GW (G0W0@PBE) run on LaTaO4 [P2/c] finished: theoretical energy gap = 5.7 eV
GGA-PBE run on ordered Y3Sc0.5Al0.5N4 [P2/m], +1.5% uniaxial strain along [100], other dimensions held finished: theoretical energy gap = 0.2 eV
LDA run on Mg2CdZn3O6 [Cm], -1.5% uniaxial strain along [001] finished: theoretical energy gap = 1.1 eV
HSE06@PBE run on La2YTaO7 [Cmmm] finished: theoretical energy gap = 4.9 eV
GGA-PBEsol run on ordered Ba0.5Sr0.5ZrO3 [Amm2] finished: theoretical energy gap = 3.3 eV
HSE run on LiCuIn2Se4 [I-4], -1.2% biaxial strain in the (001) plane finished: theoretical energy gap = 1.4 eV; vs measured: unstrained LiCuIn2Se4 (alloy, I-42d): band gap 1.5 eV
GGA-PBE run on SrZnRuO4 [I4mm] finished: theoretical energy gap = 0.0 eV
GGA-PBE run on Ba2Sb [I4/mmm], +1.8% shear strain between [110] and [001] finished: theoretical energy gap = 0.0 eV
HSE06@PBE run on SnGeSe2 [Pmc21] finished: theoretical energy gap = 1.0 eV
PBE0@PBE run on InAlSb2 [R3m] finished: theoretical energy gap = 1.4 eV
GW (G0W0@PBE) run on ZrSiO4 (zirconium silicate) [Cmmm], on the lattice of TiSiO4 finished: theoretical energy gap = 3.1 eV; vs measured: unstrained ZrSiO4 (body-centred tetragonal, I41/amd): band gap 6.5 eV (approximate)
LDA run on HgGeSe2 [P-6m2] finished: theoretical energy gap = 0.0 eV